Calculated properties

WMo2N3 [#187] by DFT (PBEsol) -> atomic volume 10 Å^3/atom
bismuth oxyfluoride [#166], biaxially strained by -3.6% in the (0001) plane by SevenNet-l3i5 (machine-learned potential) -> atomic volume 16 Å^3/atom [measured: unstrained BiOF (P4/nmm): volume 14.57 Å³/atom (diffraction)]
alpha-gallium nitride, biaxially strained by -0.5% in the (0001) plane by PET-MAD-S 1.6+D3(BJ) (machine-learned potential) -> atomic volume 11 Å^3/atom [measured: unstrained GaN (P63mc): volume 11.52 Å³/atom (diffraction)]
ordered Ge0.5Si0.5O2 [#173] by WC -> atomic volume 17 Å^3/atom
ordered Ba0.5Sr0.5HfO3 [#123] by DFT (PBEsol) -> atomic volume 14 Å^3/atom
SnSSe [#160] by SevenNet-0 (machine-learned potential) -> atomic volume 26 Å^3/atom
ScIn2Bi2As [#187] by r²SCAN+D3(BJ) -> atomic volume 35 Å^3/atom
In2AlGaN4 [Cm], +0.5% biaxial strain in the (100) plane by GFN1-xTB (tight binding) -> atomic volume 15 Å^3/atom
magnesium germanium nitride [#166] by DFT (PBEsol) -> atomic volume 9 Å^3/atom
CrNiAs [#189], biaxially strained by -3.6% in the (0001) plane by DFT (PBEsol) -> atomic volume 12 Å^3/atom [measured: unstrained CrNiAs (P-62m): volume 13.09 Å³/atom (diffraction)]
GaI3O9 [P63], +2.4% biaxial strain in the (0001) plane by DFT (PBE) -> atomic volume 16 Å^3/atom [measured: unstrained GaI3O9 (P63): volume 14.56 Å³/atom (290 K, diffraction)]
ordered ZnS0.5Se0.5 [#38] by DFT (LDA) -> atomic volume 19 Å^3/atom
ordered Sn0.25Si0.25Ge0.5 [#122], +2% strain applied along the [001] axis by DFT (r2SCAN) -> atomic volume 25 Å^3/atom
CaMgAsI [Pmm2] by DFT (LDA) -> atomic volume 34 Å^3/atom
ordered In0.75Ga0.25N [#215], biaxially strained by +2.4% in the (110) plane by DFT (PBEsol) -> atomic volume 15 Å^3/atom
Cs3BrI2 [#123] by DFT (LDA) -> atomic volume 41 Å^3/atom